Simulation summary

SnCu5 (R32, #155)
functional: PET-OMat-S (machine-learned potential)
volume per atom: 14 Å³/atom

Mo3N (P6322)
functional: r2SCAN+SOC
volume per atom: 13 Å³/atom

Ga3InAs2Sb2 (Amm2, #38), pressure: 4 GPa
functional: DFT-HSE06
volume per atom: 26 Å³/atom

Al2Ga3N4P (Cm, #8)
functional: PET-OMat-S (machine-learned potential)
volume per atom: 13 Å³/atom

rock-salt titanium nitride (Fm-3m, #225)
functional: DFT (LDA)
volume per atom: 9 Å³/atom
experimental value: volume = 9.51 Å³/atom (diffraction)

MgCaSrPAs (Cmc21, #36), pressure: 1.5 GPa
functional: DFT-HSE06
volume per atom: 25 Å³/atom

Ga4PtCu3 (P4/mmm, #123)
functional: DFT-HSE06
volume per atom: 14 Å³/atom

PdRa2O3 (Immm, #71)
functional: GAM
volume per atom: 20 Å³/atom